First-principles data

Calculations on cubic SrTiO3 (space group Pm-3m) with r²SCAN+D3(BJ)-ATM (remark: without LO-TO splitting) yield a highest-frequency Γ mode without LO–TO splitting of 540 1/cm. In the lab, SrTiO3 (Pm-3m) shows a highest zone-centre phonon of 544 cm⁻¹ (cubic perovskite, single crystal, 300 K, infrared ellipsometry). Calculations on Mo2Fe (space group P-3m1) (at 2.5 GPa) with DFT-PBEsol (remark: without LO-TO splitting) yield a highest-frequency Γ mode without LO–TO splitting of 259 1/cm. Calculations on Nb4TaCN4 (space group P-6m2) with DFT-PBEsol (remark: without LO-TO splitting) yield a highest-frequency Γ mode without LO–TO splitting of 687 1/cm. With SevenNet-l3i5+D3(BJ) (machine-learned potential), we obtain for TeP2O6F2 (space group P-3) (remark: without LO-TO splitting) a highest-frequency Γ mode without LO–TO splitting of 999 1/cm. Calculations on Li2GeSe2Te (space group Imm2) with DFT-r2SCAN (remark: without LO-TO splitting) yield a highest-frequency Γ mode without LO–TO splitting of 361 1/cm. Calculations on wolframite InTaO4 (space group P2/c) (+1% uniaxial strain along [010]) with DFT-r2SCAN (remark: without LO-TO splitting) yield a highest-frequency Γ mode without LO–TO splitting of 817 1/cm. In experiments on unstrained InTaO4 (P2/c), the highest zone-centre phonon is 829 cm⁻¹ (powder, Raman scattering). With HSE06+D3, we obtain for ordered BiSBr0.5I0.5 (space group Pmm2) (remark: without LO-TO splitting) a highest-frequency Γ mode without LO–TO splitting of 230 1/cm. With DFT-PBEsol, we obtain for LaGaSe2 (space group Pmn2_1) (remark: without LO-TO splitting) a highest-frequency Γ mode without LO–TO splitting of 226 1/cm. Calculations on CuCdAs (space group P63mc) (on the lattice of CuZnAs) with DFT-PBEsol (remark: without LO-TO splitting) yield a highest-frequency Γ mode without LO–TO splitting of 253 1/cm. With BLYP, we obtain for LiTiRhPb (space group F-43m) (remark: without LO-TO splitting) a highest-frequency Γ mode without LO–TO splitting of 334 1/cm. Calculations on AuRhS2 (space group R-3m) with HISS (remark: without LO-TO splitting) yield a highest-frequency Γ mode without LO–TO splitting of 458 1/cm. With DFT-PBEsol, we obtain for YAlTe2 (space group Pm) (remark: without LO-TO splitting) a highest-frequency Γ mode without LO–TO splitting of 301 1/cm. Calculations on GeO2 (space group Pna2_1) (-1% uniaxial strain along [100]) with DFT-r2SCAN (remark: without LO-TO splitting) yield a highest-frequency Γ mode without LO–TO splitting of 953 1/cm. Measurements on unstrained GeO2 (rutile-type, P42/mnm) find a highest zone-centre phonon of 873 cm⁻¹ (300 K, micro-Raman spectroscopy). Calculations on Mn2FeSi (space group F-43m) with DFT-PBEsol (remark: not the ground state; doubtful; without LO-TO splitting) yield a highest-frequency Γ mode without LO–TO splitting of 365 1/cm. With PET-OMAD-S+D3(BJ) (machine-learned potential), we obtain for Ga5Al2P3Sb4 (space group R3m) (at 4.5 GPa) (remark: without LO-TO splitting) a highest-frequency Γ mode without LO–TO splitting of 465 1/cm. With PET-MAD-S 1.6 (machine-learned potential), we obtain for FeRu3Ga12 (space group Amm2) (+1.2% biaxial strain in the (001) plane) (remark: without LO-TO splitting) a highest-frequency Γ mode without LO–TO splitting of 315 1/cm.